Nd2(HPO3)3·H2O (P21/c): theory against experiment

Volume: calculated: r2SCAN 11.86 Å³/atom | measured: 11.80 Å³/atom (diffraction)